Relaxed structures from a DFT study of interstitial Ag in Sc2O3 (Ia-3)

They can include metastable forms and reference structures, such as a clean host or a free molecule. Learned potentials proposed many of the starting structures, and made any amorphous part.

A periodic cell (AgO96Sc64, atomic moments summing to 0.7 μB), relaxed in r2SCAN:
161
Lattice="-9.8336 -9.8336 0 -9.8336 0 -9.8336 0 -9.8336 -9.8336" pbc="T T T"
O -11.232 -11.123 -18.727
O -13.811 -13.351 -18.376
O -16.057 -15.635 -18.273
Sc -12.642 -14.748 -17.206
Sc -11.936 -9.838 -17.206
Sc -14.746 -12.294 -16.85
Sc -9.836 -7.384 -16.838
O -16.038 -13.815 -16.136
O -13.46 -10.772 -16.146
O -8.555 -8.9 -16.122
O -15.682 -18.272 -15.988
O -13.812 -16.139 -16.031
O -10.769 -11.23 -16.037
O -18.269 -16.045 -15.677
O -13.354 -13.463 -15.686
O -11.221 -8.548 -15.684
Sc -17.201 -12.665 -14.751
Sc -12.29 -16.863 -14.749
Sc -14.741 -14.763 -14.746
Sc -12.289 -11.941 -14.75
Sc -14.756 -9.843 -14.749
Sc -9.83 -9.843 -14.738
Sc -4.919 -9.833 -14.727
Sc -7.369 -7.731 -14.729
Sc -9.826 -4.927 -14.741
O -13.358 -8.528 -13.858
O -13.346 -18.381 -13.797
O -16.136 -16.05 -13.808
O -11.225 -13.462 -13.81
O -8.438 -11.131 -13.811
O -10.766 -16.146 -13.459
O -15.686 -13.384 -13.471
O -13.805 -11.219 -13.478
O -8.892 -8.45 -13.454
O -10.762 -6.317 -13.456
O -13.454 -15.692 -13.354
O -8.542 -13.819 -13.355
O -11.115 -10.771 -13.358
O -18.375 -13.825 -13.35
O -6.202 -8.896 -13.329
Sc -14.74 -17.216 -12.636
Sc -9.831 -12.295 -12.637
Sc -16.854 -14.775 -12.284
Sc -11.937 -14.75 -12.287
Sc -12.618 -9.801 -12.311
Sc -7.718 -9.845 -12.286
Sc -2.805 -9.838 -12.282
Sc -11.923 -4.917 -12.282
Sc -14.738 -12.335 -11.986
Sc -9.833 -17.202 -11.937
Sc -4.912 -12.297 -11.934
Sc -9.812 -7.383 -11.937
O -16.121 -10.963 -11.366
O -11.115 -18.724 -11.228
O -8.551 -15.664 -11.201
O -13.455 -13.839 -11.212
O -6.195 -10.779 -11.219
O -11.073 -8.9 -11.227
O -13.641 -8.335 -11.177
O -8.536 -5.861 -11.218
O -10.773 -13.352 -11.118
O -18.787 -11.226 -11.142
O -8.878 -11.24 -11.12
O -3.971 -8.449 -11.112
O -5.855 -6.342 -11.117
O -10.769 -3.531 -11.12
O -13.287 -11.16 -10.857
Ag -15.835 -8.782 -10.909
O -11.224 -16.04 -10.768
O -16.143 -13.516 -10.763
O -6.311 -13.468 -10.776
O -3.517 -11.129 -10.764
O -8.411 -8.55 -10.773
O -11.204 -6.197 -10.768
Sc -17.23 -11.968 -9.872
Sc -9.863 -14.718 -9.834
Sc -12.3 -12.657 -9.792
Sc -7.365 -11.946 -9.829
Sc -9.809 -9.834 -9.835
Sc -4.91 -9.841 -9.826
Sc -0.002 -9.828 -9.825
Sc -12.251 -7.682 -9.819
Sc -2.454 -7.734 -9.828
Sc -7.369 -7.033 -9.823
Sc -14.741 -4.914 -9.837
Sc -9.821 -4.92 -9.825
Sc -4.917 -4.943 -9.834
Sc -12.29 -2.814 -9.828
Sc -7.462 -16.749 -9.745
Sc -14.356 -10.209 -9.444
O -8.44 -13.459 -8.891
O -11.169 -11.13 -8.918
O -6.304 -8.556 -8.886
O -13.366 -6.187 -8.888
O -3.515 -6.23 -8.889
O -8.444 -3.635 -8.898
O -16.255 -8.474 -8.719
O -8.949 -16.099 -8.51
O -13.834 -13.416 -8.538
O -15.771 -11.297 -8.518
O -5.848 -11.233 -8.536
O -10.747 -8.456 -8.539
O -0.931 -8.438 -8.537
O -8.895 -6.313 -8.537
O -8.559 -0.946 -8.452
O -11.129 -13.806 -8.422
O -8.523 -10.778 -8.431
O -3.622 -8.905 -8.434
O -13.423 -8.802 -8.357
O -6.203 -5.872 -8.427
O -11.121 -3.98 -8.438
Sc -9.819 -12.289 -7.73
Sc -14.784 -7.351 -7.698
Sc -4.914 -7.387 -7.721
Sc -9.833 -2.46 -7.726
Sc -11.928 -9.877 -7.383
Sc -7.018 -9.84 -7.369
Sc -7.721 -4.919 -7.374
Sc -2.814 -4.934 -7.379
Sc -7.741 -14.727 -7.348
Sc -16.901 -9.845 -7.338
Sc -9.834 -7.38 -7.021
Sc -4.877 -2.451 -7.014
O -13.456 -10.752 -6.252
O -8.545 -8.899 -6.309
O -11.121 -5.856 -6.309
O -1.28 -5.855 -6.308
O -6.203 -3.976 -6.315
O -8.898 -13.36 -6.196
O -10.78 -11.247 -6.211
O -5.859 -8.44 -6.197
O -3.975 -6.312 -6.208
O -8.894 -3.525 -6.206
O -11.233 -8.548 -5.858
O -3.508 -3.624 -5.862
O -6.313 -11.131 -5.844
O -8.438 -6.208 -5.85
O -6.298 -1.295 -5.835
Sc -12.299 -11.939 -4.901
Sc -9.87 -9.833 -4.949
Sc -7.382 -7.73 -4.916
Sc -2.433 -7.013 -4.939
Sc -9.831 -4.919 -4.915
Sc -4.918 -4.889 -4.949
Sc -7.37 -2.813 -4.918
O -8.493 -11.162 -4.037
O -6.284 -6.2 -4
O -1.395 -3.639 -3.979
O -8.924 -8.467 -3.638
O -3.594 -5.804 -3.568
O -5.852 -3.526 -3.627
O -3.976 -1.402 -3.606
O -11.128 -10.776 -3.524
O -6.226 -8.9 -3.527
Sc -4.828 -7.287 -2.91
Sc -9.862 -12.321 -2.824
Sc -7.843 -9.929 -2.555
Sc -7.019 -4.917 -2.464
O -3.621 -3.988 -1.395
O -5.847 -6.306 -1.304
O -8.445 -8.527 -0.933

A periodic cell (AgO96Sc64, charge +2, atomic moments summing to 0.9 μB), relaxed in r2SCAN:
161
Lattice="-9.8336 -9.8336 0 -9.8336 0 -9.8336 0 -9.8336 -9.8336" pbc="T T T"
O -11.275 -11.157 -18.716
Ag -18.393 -18.379 -18.45
O -13.816 -13.353 -18.373
O -16.055 -15.67 -18.317
Sc -12.648 -14.755 -17.201
Sc -11.949 -9.851 -17.171
Sc -14.758 -12.29 -16.854
Sc -9.945 -7.247 -16.688
O -16.044 -13.819 -16.148
O -13.461 -10.772 -16.141
O -8.536 -8.917 -16.137
O -15.684 -18.32 -16.044
O -13.835 -16.151 -16.042
O -10.776 -11.225 -16.033
O -18.304 -16.039 -15.665
O -13.362 -13.464 -15.688
O -11.244 -8.52 -15.676
Sc -12.295 -16.854 -14.756
Sc -17.204 -12.639 -14.756
Sc -14.716 -19.663 -14.717
Sc -14.754 -14.744 -14.744
Sc -12.303 -11.95 -14.737
Sc -9.843 -9.847 -14.727
Sc -7.367 -7.733 -14.73
Sc -9.835 -4.88 -14.71
O -13.357 -18.372 -13.809
O -16.149 -16.041 -13.818
O -11.23 -13.462 -13.81
O -8.445 -11.125 -13.82
O -13.361 -8.546 -13.809
O -10.778 -16.142 -13.466
O -15.695 -13.358 -13.462
O -13.818 -11.228 -13.458
O -8.897 -8.44 -13.468
O -10.775 -6.306 -13.455
O -13.465 -15.687 -13.36
O -18.376 -13.811 -13.355
O -8.551 -13.81 -13.361
O -11.129 -10.772 -13.351
O -6.203 -8.893 -13.354
Sc -14.755 -17.198 -12.64
Sc -9.839 -12.288 -12.639
Sc -16.86 -14.757 -12.288
Sc -11.95 -14.742 -12.299
Sc -12.651 -9.835 -12.288
Sc -7.727 -9.835 -12.285
Sc -2.834 -9.836 -12.315
Sc -11.941 -4.918 -12.284
Sc -9.832 -17.188 -11.967
Sc -14.755 -12.301 -11.944
Sc -4.919 -12.278 -11.939
Sc -9.841 -7.379 -11.938
O -11.138 -18.727 -11.254
O -8.53 -15.648 -11.247
O -13.465 -13.809 -11.227
O -18.715 -11.271 -11.153
O -16.05 -10.778 -11.214
O -6.196 -10.76 -11.223
O -11.14 -8.891 -11.227
O -8.549 -5.861 -11.23
O -10.784 -13.348 -11.121
O -8.896 -11.226 -11.125
O -13.845 -8.444 -11.122
O -3.973 -8.429 -11.119
O -5.857 -6.311 -11.124
O -10.772 -3.511 -11.12
O -11.213 -16.041 -10.778
O -16.144 -13.469 -10.769
O -6.31 -13.449 -10.775
O -13.376 -11.116 -10.761
O -3.506 -11.119 -10.773
O -8.448 -8.549 -10.771
O -11.238 -6.202 -10.769
Sc -7.267 -16.665 -9.993
Sc -14.752 -9.851 -9.851
Sc -2.479 -7.703 -9.859
Sc -9.857 -14.717 -9.837
Sc -4.887 -14.706 -9.832
Sc -12.3 -12.637 -9.831
Sc -17.196 -11.968 -9.823
Sc -7.379 -11.932 -9.832
Sc -9.845 -9.831 -9.834
Sc -4.909 -9.837 -9.827
Sc -12.31 -7.721 -9.838
Sc -7.376 -7.034 -9.835
Sc -9.831 -4.928 -9.835
Sc -4.923 -4.923 -9.839
Sc -12.315 -2.846 -9.837
O -8.443 -13.462 -8.894
O -11.24 -11.118 -8.892
O -16.246 -8.537 -8.894
O -6.291 -8.549 -8.898
O -13.375 -6.201 -8.892
O -3.516 -6.204 -8.9
O -8.444 -3.642 -8.89
O -8.939 -16.114 -8.519
O -13.818 -13.361 -8.545
O -15.68 -11.239 -8.514
O -5.851 -11.225 -8.544
O -0.869 -8.473 -8.542
O -10.805 -8.436 -8.549
O -8.895 -6.323 -8.549
O -11.131 -13.81 -8.439
O -8.551 -10.77 -8.443
O -13.52 -8.885 -8.438
O -3.576 -8.881 -8.444
O -6.201 -5.862 -8.441
O -11.131 -3.995 -8.441
O -8.553 -0.996 -8.438
Sc -9.841 -12.279 -7.724
Sc -14.762 -7.352 -7.714
Sc -4.915 -7.376 -7.726
Sc -9.847 -2.502 -7.702
Sc -7.738 -14.726 -7.367
Sc -11.959 -9.828 -7.378
Sc -7.027 -9.831 -7.381
Sc -7.724 -4.936 -7.377
Sc -2.832 -4.901 -7.382
Sc -16.744 -9.989 -7.229
Sc -9.845 -7.379 -7.032
Sc -4.884 -2.498 -7.004
O -13.463 -10.773 -6.306
O -8.551 -8.893 -6.319
O -11.133 -5.856 -6.309
O -1.334 -5.786 -6.255
O -6.208 -3.988 -6.309
O -8.901 -13.353 -6.202
O -10.779 -11.221 -6.205
O -5.852 -8.442 -6.211
O -3.985 -6.308 -6.207
O -8.898 -3.532 -6.203
O -6.309 -11.123 -5.858
O -11.238 -8.544 -5.857
O -8.452 -6.208 -5.857
O -3.519 -3.629 -5.848
O -6.259 -1.342 -5.775
Sc -12.287 -11.936 -4.92
Sc -9.838 -9.827 -4.927
Sc -4.922 -9.838 -4.923
Sc -7.38 -7.723 -4.935
Sc -2.497 -7.004 -4.88
Sc -9.844 -4.923 -4.921
Sc -4.921 -4.92 -4.924
Sc -7.39 -2.838 -4.903
O -8.443 -11.124 -3.992
O -6.313 -6.203 -3.991
O -1.401 -3.623 -3.972
O -8.894 -8.44 -3.635
O -5.847 -3.515 -3.632
O -3.971 -1.394 -3.624
O -11.12 -10.769 -3.512
O -6.205 -8.897 -3.533
O -3.632 -5.848 -3.52
Sc -9.838 -12.314 -2.843
Sc -4.909 -7.383 -2.84
Sc -7.705 -9.847 -2.499
Sc -7.003 -4.868 -2.507
O -3.629 -3.97 -1.399
O -5.786 -6.246 -1.343
O -8.422 -8.518 -1.004
Sc -0.216 -0.252 -0.214

A periodic cell (AgO48Sc32, charge +1), relaxed in r2SCAN with forces of up to 0.14 eV/Å left:
81
Lattice="0 0 -9.8336 0 9.8336 0 9.8336 0 0" pbc="T T T"
Sc 7.428 2.03 -9.624
O 3.502 1.278 -8.912
O 6.31 3.599 -8.914
O 1.394 6.21 -8.913
O 8.426 8.543 -8.908
O 0.929 3.527 -8.563
O 5.838 6.292 -8.587
O 3.954 8.42 -8.566
O 8.936 1.345 -8.498
O 3.626 3.984 -8.485
O 8.541 5.865 -8.463
O 1.278 8.885 -8.465
O 6.196 0.91 -8.412
Sc 4.879 2.456 -7.752
Sc 9.83 7.377 -7.743
Sc 2.107 4.925 -7.412
Sc 7.008 4.934 -7.414
Sc 2.786 9.823 -7.403
Sc 7.73 9.795 -7.354
Sc 4.898 7.366 -7.063
Sc 0.001 2.472 -7.03
O 3.611 5.869 -6.354
O 1.257 0.93 -6.336
O 5.826 3.533 -6.26
O 8.53 3.987 -6.344
O 6.188 8.89 -6.335
O 3.949 1.394 -6.234
O 0.935 6.314 -6.237
O 8.887 8.443 -6.218
O 8.409 1.3 -5.859
O 1.38 3.634 -5.891
O 6.296 6.215 -5.893
O 3.508 8.541 -5.891
Sc 2.393 2.088 -4.987
Sc 7.343 2.848 -5.012
Sc 0.015 4.929 -4.96
Sc 4.887 4.932 -4.974
Sc 2.447 7.033 -4.951
Sc 7.346 7.748 -4.959
Sc 4.893 9.819 -4.971
Sc 9.798 0.02 -4.924
O 8.48 6.283 -4.063
O 6.219 1.325 -4.006
O 3.458 3.619 -4.033
O 1.374 8.559 -4.013
O 6.215 4.117 -3.657
O 3.955 6.314 -3.663
O 5.834 8.438 -3.653
O 3.534 0.874 -3.602
O 0.9 1.405 -3.643
O 8.904 3.59 -3.634
O 1.276 5.868 -3.549
O 8.517 8.922 -3.537
Sc 4.646 2.374 -2.905
Sc 0.025 7.426 -2.855
Sc 7.794 5.155 -2.555
Sc 2.792 4.934 -2.491
Sc 2.068 9.815 -2.471
Sc 6.976 9.772 -2.461
Ag 7.007 2.801 -2.154
Sc 0.046 2.479 -2.103
Sc 4.889 7.365 -2.134
O 8.506 0.923 -1.353
O 1.298 3.991 -1.411
O 6.223 5.862 -1.437
O 3.605 8.886 -1.418
O 5.723 1.303 -1.309
O 3.954 3.504 -1.343
O 8.911 6.365 -1.321
O 0.931 8.444 -1.31
O 1.384 1.291 -0.958
O 3.526 6.191 -0.964
O 6.287 8.52 -0.951
O 8.509 3.628 -0.858
Sc 4.926 4.893 -0.054
Sc 2.451 2.811 -0.01
Sc 0.017 4.938 -0.01
Sc 7.364 7.027 -0.01
Sc 2.456 7.714 -0.021
Sc 0.002 9.807 -0.016
Sc 4.883 9.803 -0.004

A periodic cell (AgO48Sc32, charge +1), relaxed in r2SCAN with forces of up to 0.19 eV/Å left:
81
Lattice="0 0 -9.8336 0 9.8336 0 9.8336 0 0" pbc="T T T"
Sc 9.803 4.94 -9.808
O 6.224 3.672 -8.974
O 3.484 1.331 -8.898
O 1.372 6.236 -8.891
O 8.448 8.549 -8.91
O 6.192 0.925 -8.495
O 8.961 1.358 -8.539
O 0.928 3.559 -8.516
O 3.579 4.042 -8.451
O 5.825 6.393 -8.538
O 3.959 8.481 -8.545
O 8.514 5.901 -8.424
O 1.28 8.925 -8.434
Sc 4.769 2.524 -7.758
Sc 0.014 7.397 -7.724
Ag 7.446 2.589 -7.451
Sc 2.805 0.02 -7.376
Sc 2.095 4.98 -7.362
Sc 7.751 9.742 -7.393
Sc 6.966 5.152 -7.331
Sc 0.171 2.467 -6.964
Sc 4.874 7.452 -7.007
O 1.327 0.947 -6.274
O 3.615 5.913 -6.302
O 6.209 8.941 -6.309
O 3.975 1.44 -6.214
O 5.791 3.628 -6.198
O 8.545 4.099 -6.232
O 0.936 6.354 -6.189
O 8.895 8.454 -6.198
O 8.492 1.329 -5.79
O 1.425 3.668 -5.829
O 6.277 6.294 -5.819
O 3.517 8.599 -5.842
Sc 0.003 0.027 -4.889
Sc 4.921 0.058 -4.926
Sc 2.48 2.136 -4.88
Sc 0.005 4.976 -4.889
Sc 4.884 4.972 -4.894
Sc 2.451 7.073 -4.898
Sc 7.372 7.776 -4.887
Sc 7.386 2.887 -4.776
O 6.305 1.345 -3.979
O 3.512 3.673 -3.964
O 8.431 6.25 -3.961
O 1.39 8.582 -3.961
O 0.941 1.434 -3.617
O 8.904 3.582 -3.581
O 3.962 6.356 -3.618
O 5.839 8.489 -3.632
O 3.629 0.973 -3.524
O 6.194 4.028 -3.488
O 1.284 5.905 -3.503
O 8.539 8.927 -3.513
Sc 4.882 2.508 -2.809
Sc 9.831 7.411 -2.792
Sc 2.104 0.032 -2.454
Sc 7.002 0.015 -2.482
Sc 2.792 4.963 -2.446
Sc 7.72 4.98 -2.43
Sc 0.013 2.494 -2.098
Sc 4.895 7.419 -2.109
O 8.533 0.965 -1.425
O 1.267 4.024 -1.374
O 6.186 5.906 -1.389
O 3.612 8.927 -1.393
O 5.813 1.408 -1.332
O 3.956 3.564 -1.285
O 8.887 6.339 -1.269
O 0.933 8.472 -1.285
O 1.385 1.324 -0.937
O 8.422 3.65 -0.931
O 3.499 6.251 -0.941
O 6.298 8.585 -0.944
Sc 7.327 2.099 -0.173
Sc 0.007 0.022 -0.007
Sc 4.891 0.023 -0.011
Sc 2.427 2.857 -0.015
Sc 4.883 4.975 -0.011
Sc 7.356 7.066 -0.018
Sc 2.441 7.759 -0.002

A periodic cell (AgO48Sc32, atomic moments summing to 0.7 μB), relaxed in r2SCAN:
81
Lattice="0 0 -9.8336 0 9.8336 0 9.8336 0 0" pbc="T T T"
Sc 4.901 0.031 -9.801
Sc 7.364 2.123 -9.806
Sc 2.434 2.849 -9.792
Sc 4.865 4.948 -9.824
Sc 9.808 4.947 -9.788
Sc 7.358 7.053 -9.791
O 3.503 1.318 -8.865
O 6.245 3.625 -8.918
O 1.379 6.261 -8.909
O 8.45 8.583 -8.89
O 8.88 1.406 -8.528
O 0.927 3.564 -8.512
O 5.816 6.315 -8.519
O 3.973 8.467 -8.517
O 1.31 8.987 -8.464
O 6.186 0.958 -8.405
O 3.608 4.017 -8.42
O 8.508 5.886 -8.392
Sc 0.081 7.504 -7.808
Sc 4.869 2.469 -7.708
Sc 6.904 4.857 -7.431
Sc 2.115 4.987 -7.358
Sc 2.81 0.036 -7.338
Sc 7.71 0.019 -7.345
Sc 9.829 2.452 -7.035
Sc 4.911 7.404 -6.992
O 8.463 3.83 -6.391
O 1.282 0.943 -6.275
O 3.665 5.886 -6.283
O 1.114 6.48 -6.251
O 6.185 8.945 -6.254
O 3.96 1.423 -6.176
O 5.799 3.549 -6.197
O 8.88 8.454 -6.197
Ag 8.774 6.016 -5.966
O 1.448 3.63 -5.9
O 8.418 1.267 -5.826
O 6.312 6.253 -5.821
O 3.528 8.588 -5.823
Sc 9.82 0.014 -4.896
Sc 4.88 0.062 -4.885
Sc 7.34 2.811 -4.92
Sc 4.915 4.953 -4.882
Sc 2.484 7.097 -4.872
Sc 2.433 2.127 -4.849
Sc 7.271 7.852 -4.798
Sc 0.357 4.555 -4.488
O 3.552 3.655 -3.971
O 6.281 1.318 -3.95
O 1.373 8.576 -3.942
O 8.321 6.282 -3.776
O 0.899 1.377 -3.598
O 8.787 3.467 -3.555
O 3.996 6.331 -3.587
O 5.789 8.514 -3.563
O 3.603 0.977 -3.482
O 6.186 4.001 -3.497
O 8.508 8.957 -3.49
O 1.312 5.965 -3.423
Sc 4.906 2.494 -2.785
Sc 9.785 7.417 -2.756
Sc 2.083 0.025 -2.437
Sc 6.998 0.058 -2.406
Sc 2.805 4.906 -2.438
Sc 7.666 4.93 -2.386
Sc 0.026 2.498 -2.064
Sc 4.896 7.398 -2.061
O 8.527 0.973 -1.364
O 3.615 8.93 -1.369
O 5.836 1.427 -1.255
O 3.953 3.541 -1.265
O 1.274 4.035 -1.315
O 6.176 5.885 -1.344
O 0.917 8.482 -1.263
O 8.874 6.346 -1.209
O 1.39 1.328 -0.915
O 8.431 3.649 -0.874
O 3.506 6.238 -0.912
O 6.296 8.577 -0.894
Sc 9.817 0.055 -0.007
Sc 2.464 7.771 -0.004

A periodic cell (AgO48Sc32, charge +3, net moment 2 μB), relaxed in HSE06:
81
Lattice="0 0 -9.8336 0 9.8336 0 9.8336 0 0" pbc="T T T"
O 3.423 1.289 -8.899
O 6.298 3.624 -8.903
O 1.38 6.204 -8.884
O 8.398 8.495 -8.894
Ag 1.239 1.241 -8.599
O 8.934 1.352 -8.551
O 6.204 0.955 -8.46
O 0.941 3.422 -8.549
O 3.621 3.988 -8.504
O 8.545 5.824 -8.45
O 5.863 6.295 -8.547
O 3.989 8.422 -8.527
O 1.285 8.938 -8.494
Sc 4.918 2.478 -7.722
Sc 9.797 7.324 -7.706
Sc 2.118 4.917 -7.362
Sc 6.998 4.917 -7.383
Sc 7.703 9.809 -7.353
Sc 2.985 9.682 -7.247
Sc 4.955 7.322 -7.012
Sc 9.68 2.592 -6.855
O 1.29 0.939 -6.418
O 3.617 5.829 -6.322
O 6.213 8.883 -6.311
O 3.989 1.335 -6.219
O 5.83 3.517 -6.222
O 8.482 4.039 -6.248
O 0.936 6.297 -6.216
O 8.888 8.448 -6.216
O 1.335 3.62 -5.851
O 6.303 6.196 -5.862
O 8.423 1.313 -5.849
O 3.592 8.482 -5.8
Sc 2.478 2.118 -4.922
Sc 7.322 2.827 -4.884
Sc 4.913 4.912 -4.927
Sc 9.823 4.949 -4.886
Sc 2.457 6.998 -4.922
Sc 7.369 7.71 -4.919
Sc 4.954 9.822 -4.89
Sc 9.801 9.809 -4.905
O 6.295 1.292 -3.977
O 3.518 3.617 -4.01
O 8.437 6.208 -3.972
O 1.39 8.545 -4.016
O 0.956 1.379 -3.635
O 8.885 3.528 -3.626
O 3.978 6.302 -3.644
O 5.867 8.436 -3.631
O 3.624 0.936 -3.543
O 6.196 3.977 -3.536
O 1.293 5.862 -3.545
O 8.546 8.895 -3.53
Sc 9.828 7.342 -2.858
Sc 4.918 2.456 -2.842
Sc 7.71 4.92 -2.471
Sc 2.828 4.954 -2.517
Sc 2.135 9.796 -2.516
Sc 6.982 9.827 -2.496
Sc 9.81 2.485 -2.137
Sc 4.92 7.367 -2.13
O 8.496 0.945 -1.441
O 4.04 3.591 -1.357
O 1.314 3.988 -1.416
O 6.209 5.867 -1.403
O 3.624 8.888 -1.391
O 5.824 1.388 -1.295
O 8.896 6.309 -1.294
O 0.947 8.397 -1.345
O 8.45 3.623 -0.951
O 3.529 6.212 -0.956
O 1.349 1.285 -0.902
O 6.31 8.545 -0.944
Sc 9.568 9.563 -0.275
Sc 2.594 2.984 -0.158
Sc 7.325 2.133 -0.043
Sc 9.811 4.934 -0.038
Sc 4.95 4.953 -0.017
Sc 7.343 6.981 -0.012
Sc 2.488 7.702 -0.031
Sc 4.935 9.8 -0.03

A periodic cell (AgO48Sc32, charge +2, net moment 1 μB), relaxed in HSE06:
81
Lattice="0 0 -9.8336 0 9.8336 0 9.8336 0 0" pbc="T T T"
Sc 2.488 7.716 -9.83
O 3.432 1.298 -8.893
O 6.319 3.63 -8.9
O 1.402 6.198 -8.894
O 8.41 8.513 -8.896
Ag 1.283 1.282 -8.629
O 8.984 1.359 -8.551
O 6.226 0.966 -8.454
O 0.924 3.542 -8.525
O 3.639 3.991 -8.5
O 8.55 5.845 -8.45
O 5.874 6.303 -8.543
O 4.012 8.44 -8.514
O 1.3 8.846 -8.45
Sc 4.928 2.48 -7.721
Sc 0.006 7.348 -7.708
Sc 2.12 4.925 -7.377
Sc 7.022 4.928 -7.38
Sc 7.731 9.823 -7.35
Sc 2.944 9.684 -7.236
Sc 4.969 7.338 -7.007
Sc 9.739 2.589 -6.863
O 1.32 0.926 -6.316
O 8.51 4.039 -6.252
O 3.64 5.843 -6.318
O 6.236 8.895 -6.306
O 4.009 1.339 -6.222
O 5.849 3.525 -6.221
O 0.957 6.305 -6.211
O 8.903 8.457 -6.212
O 8.44 1.323 -5.856
O 6.325 6.206 -5.858
O 1.365 3.629 -5.839
O 3.607 8.492 -5.793
Sc 4.97 0.001 -4.894
Sc 2.481 2.106 -4.922
Sc 7.353 2.835 -4.888
Sc 4.929 4.919 -4.927
Sc 0.009 4.953 -4.886
Sc 2.473 7.006 -4.917
Sc 7.394 7.725 -4.915
Sc 0.009 9.829 -4.911
O 6.32 1.301 -3.972
O 3.541 3.628 -4.002
O 8.459 6.215 -3.972
O 1.405 8.546 -4.005
O 0.961 1.392 -3.645
O 8.906 3.538 -3.627
O 3.998 6.314 -3.638
O 5.883 8.447 -3.625
O 3.648 0.945 -3.541
O 6.22 3.987 -3.535
O 1.311 5.869 -3.542
O 8.559 8.899 -3.52
Sc 4.938 2.467 -2.84
Sc 0.013 7.359 -2.849
Sc 7.008 -0.001 -2.485
Sc 7.738 4.924 -2.463
Sc 2.848 4.967 -2.513
Sc 2.147 9.829 -2.497
Sc 0.015 2.476 -2.13
Sc 4.93 7.382 -2.116
O 8.525 0.939 -1.42
O 4.053 3.596 -1.353
O 1.326 4.017 -1.417
O 6.225 5.873 -1.399
O 3.641 8.9 -1.377
O 5.848 1.401 -1.289
O 8.904 6.325 -1.294
O 0.966 8.408 -1.332
O 1.415 1.319 -1.007
O 8.467 3.624 -0.95
O 3.55 6.219 -0.948
O 6.318 8.554 -0.937
Sc 2.584 3.001 -0.165
Sc 9.625 9.582 -0.229
Sc 7.359 2.134 -0.033
Sc 9.832 4.94 -0.01
Sc 4.964 4.958 -0.012
Sc 7.365 6.993 -0.008
Sc 4.943 9.814 -0.018

A periodic cell (AgO48Sc32, charge +1), relaxed in HSE06:
81
Lattice="0 0 -9.8336 0 9.8336 0 9.8336 0 0" pbc="T T T"
Sc 2.481 7.719 -9.831
O 3.593 1.318 -8.957
O 6.312 3.633 -8.902
O 1.402 6.201 -8.903
O 8.434 8.529 -8.904
O 6.212 0.942 -8.454
Ag 1.33 1.317 -8.522
O 8.84 1.406 -8.537
O 0.9 3.581 -8.528
O 3.625 3.994 -8.501
O 8.545 5.852 -8.451
O 5.874 6.307 -8.545
O 4.015 8.43 -8.521
O 1.32 8.827 -8.436
Sc 4.93 2.456 -7.749
Sc 0.01 7.359 -7.717
Sc 7.73 0.012 -7.376
Sc 2.105 4.919 -7.389
Sc 7.016 4.926 -7.386
Sc 2.956 9.689 -7.264
Sc 4.966 7.338 -7.007
Sc 9.698 2.583 -6.897
O 1.328 0.887 -6.259
O 8.501 4.044 -6.255
O 3.636 5.839 -6.318
O 6.227 8.893 -6.307
O 4.005 1.343 -6.23
O 5.851 3.526 -6.218
O 0.953 6.302 -6.21
O 8.902 8.458 -6.217
O 1.354 3.613 -5.85
O 6.322 6.207 -5.859
O 8.442 1.321 -5.841
O 3.6 8.492 -5.802
Sc 4.966 -0.001 -4.9
Sc 2.468 2.095 -4.924
Sc 7.349 2.835 -4.89
Sc 0.009 4.944 -4.889
Sc 4.924 4.912 -4.934
Sc 2.471 7.005 -4.918
Sc 7.397 7.73 -4.923
Sc 0.014 9.826 -4.908
O 6.317 1.298 -3.981
O 3.538 3.627 -4.003
O 8.458 6.214 -3.977
O 1.404 8.535 -3.991
O 0.953 1.392 -3.642
O 8.903 3.537 -3.628
O 3.996 6.309 -3.637
O 5.879 8.448 -3.631
O 3.645 0.942 -3.542
O 6.216 3.985 -3.533
O 1.309 5.864 -3.54
O 8.554 8.89 -3.522
Sc 4.938 2.458 -2.839
Sc 0.007 7.366 -2.838
Sc 2.137 0.001 -2.484
Sc 7.74 4.922 -2.46
Sc 2.844 4.954 -2.505
Sc 7.018 9.831 -2.477
Sc 0.023 2.47 -2.125
Sc 4.934 7.386 -2.116
O 8.538 0.94 -1.421
O 4.053 3.589 -1.353
O 1.331 4.005 -1.414
O 6.224 5.868 -1.397
O 3.637 8.89 -1.387
O 5.862 1.392 -1.307
O 8.901 6.322 -1.3
O 0.951 8.424 -1.316
O 1.415 1.307 -1.013
O 8.467 3.628 -0.954
O 3.549 6.217 -0.952
O 6.332 8.544 -0.954
Sc 2.588 2.949 -0.154
Sc 9.68 9.672 -0.176
Sc 4.943 0.003 -0.018
Sc 7.371 2.128 -0.01
Sc 0.002 4.934 -0.007
Sc 4.955 4.955 -0.01
Sc 7.378 7.006 -0.013
